{"formula": "ScBe2Ge2", "sg": "P-3m1", "xc": "r2SCAN", "heat of formation [eV/atom]": -0.26}
{"formula": "PrZn", "sg": "Pm-3m", "xc": "r2SCAN", "remark": "4f moments left out", "net magnetization [Bohr magnetons per atom]": 0.00}
{"formula": "SrPtBiH", "sg": "#156", "xc": "PBE", "net magnetization [Bohr magnetons per atom]": 0.00}
{"formula": "ScCoInAl4", "sg": "#123", "xc": "r2SCAN", "heat of formation [eV/atom]": -0.42}
{"formula": "MoCoB", "sg": "Pnma", "xc": "r2SCAN", "mass density [g/cm³]": 9.11, "energy relative to the most stable decomposition products [meV/atom]": 5, "atomization energy per atom [eV/atom]": 5.90, "total density of states (TDOS) at E_F [per eV per atom]": 0.26}
{"formula": "TlRaAlF6", "sg": "#129", "xc": "r2SCAN", "heat of formation [eV/atom]": -3.56}
{"formula": "PrCrO4", "sg": "#141", "observed": "volume 14.45 Å³/atom (diffraction)", "xc": "r²SCAN+U", "mean atomic volume [Å3/atom]": 14.7}
{"formula": "KNbO3", "sg": "Pm-3m", "observed": "KNbO3 (orthorhombic perovskite, Amm2): formation enthalpy -1336 kJ/mol (powder, 298 K, oxide melt solution calorimetry with thermochemical cycle)", "xc": "PBE", "heat of formation [eV/atom]": -2.51}
{"formula": "PbCu2SiS4", "sg": "I-42m", "xc": "HSE06", "calculated minimum vertical gap between the valence and conduction bands [eV]": 2.37}
{"formula": "La(CN2)F", "sg": "#11", "xc": "r²SCAN+rVV10", "calculated band-gap energy [eV]": 3.35}
{"formula": "Cs4CdNi3F12", "sg": "#166", "xc": "PBE", "heat of formation [eV/atom]": -2.24}
{"formula": "CrOsO4", "sg": "#13", "xc": "r²SCAN+U", "calculated minimum vertical gap between the valence and conduction bands [eV]": 0.63}